formula, space group, system, method, result, observed
TlInP2, #113, -, r²SCAN+rVV10, volume 26.5 A^3/atom, -
Ca4OCl6, #186, -, r2SCAN meta-GGA, volume 22.1 A^3/atom, -
Cs4Mn3F12, #139, -, r²SCAN+U, density ρ 4.46 g/cm3, -
CsCrP2S7, #5, -, GGA-PBE, volume 27.5 A^3/atom, "volume = 24.93 Å³/atom (290 K, diffraction)"
LaAgAs2, P4/nmm, -, GGA-PBEsol, enthalpy of formation -0.84 eV/atom, -
Co3O4, #186, -, r2SCAN meta-GGA, volume 9.2 A^3/atom, Co3O4 (Fd-3m): volume = 9.37 Å³/atom (diffraction)
Ba3Y2UO9, #194, compare: mixture, RPBE, volume calculated with the RPBE functional 17.93 A^3/atom; formation energy computed using the RPBE functional -3.005 eV/atom, -
Mg3IrO6, R-3, -, r2SCAN meta-GGA, density ρ 5.54 g/cm3; E_coh 5.00 eV/atom, -
NbSiCl8, #12, "gap: HSE06, wavelength: 589, thickness: 500", "r²SCAN+rVV10 with independent particles and HSE06's gap, at 589 nm", refractive index n at 589 nm (below the direct band gap) 2.04; Δn at 589 nm (for hν < direct Eg) 0.325, -
LiCdCl3, #166, -, HSE06+D3, magnetic moment 0.00 μ_B/atom, -
KCuSn3, #107, -, GGA-PBE, enthalpy of formation -0.14 eV/atom, -
Tl2MnF6, P42/mmc, -, r²SCAN+U, magnetic moment 0.00 μ_B/atom, -
BaTcTeO6, #13, -, r2SCAN meta-GGA, magnetic moment 0.00 μ_B/atom, -
VCo6Be16, Fd-3m, no spin, r2SCAN meta-GGA, modulus of rigidity 58.9 GPa; E-modulus 157 GPa, -
Fe3O4, Imma, -, HSE06 hybrid DFT, volume 10.6 A^3/atom, Fe3O4 (Fd-3m): volume = 10.56 Å³/atom (diffraction)
LiZnIn2P3, #119, -, "Pollmann-Büttner model on r²SCAN, with the ions' screening", direct exciton binding energy including phonon screening 0.0051 eV; direct exciton radius including ionic screening 100.6 Å, -
InO(OH), #31, -, GGA-PBE, calculated band gap 1.76 eV, "optical gap = 3.7 eV (at an unstated temperature, by diffuse reflectance, on a powder)"
Ni5Ge2B, #140, -, GGA-PBE, bulk modulus K 170 GPa, -
Hg2OF2, #63, -, r2SCAN meta-GGA, density ρ 10.47 g/cm3; energy relative to competing phases -14 meV per atom; E_coh 2.26 eV/atom, -
CsNaMnF5, #38, -, r²SCAN+U, magnetic moment 0.00 μ_B/atom, -
LiTaO3, #204, -, r2SCAN meta-GGA, density ρ 7.31 g/cm3; energy relative to competing phases 42 meV per atom; E_coh 6.51 eV/atom, "LiTaO3 (3m, R3c): density = 7.45 g/cm³ (single crystal)"
MoBr3, P-62m, -, r²SCAN+rVV10, volume 28.4 A^3/atom, "MoBr3 (Pmmn): volume = 28.70 Å³/atom (298 K, diffraction)"
Ca2Mg15Ag2, #166, -, r2SCAN meta-GGA, magnetic moment 0.00 μ_B/atom, -
InAlTeO6, #102, -, r2SCAN meta-GGA, enthalpy of formation -1.92 eV/atom, -
Ba3Mn2O8, #166, -, constrained RPA (on PBEsol's bands without spin), "constrained-RPA on-site interaction U for the frontier d manifold 3.3 eV; constrained-RPA Hund's rule coupling in the frontier d manifold 0.37 eV; U/W (cRPA, frontier d bands) 6.07; ratio of the intersite electron-transfer energy cost to the hopping-induced orbital broadening 7.52", -
Li5MnO3, #12, -, GGA-PBE, magnetic moment 0.00 μ_B/atom, -
CaCr2F10, C2, -, r²SCAN+U, volume 14.8 A^3/atom, -
CsCl-type LaAs, -, -, r²SCAN+rVV10, enthalpy of formation -1.45 eV/atom, "LaAs (NaCl structure, Fm-3m): formation enthalpy = -73 kcal/mol"
NiCoTe4, #10, -, r²SCAN+rVV10, density ρ 7.67 g/cm3; energy relative to competing phases -3 meV per atom; E_coh 3.54 eV/atom; density of states at the Fermi level 0.35 per eV per atom, -
Be2Al2Se5, C2, -, r²SCAN+rVV10, calculated band gap 2.85 eV, -
PdGa2S4, #14, -, r²SCAN+rVV10, volume 20.9 A^3/atom, -
beta-TiCl3, P63/mcm, -, rev-vdW-DF2, enthalpy of formation -1.80 eV/atom, "TiCl3 (phase not stated): formation enthalpy = -172.3 kcal/mol (298 K, reduction equilibria)"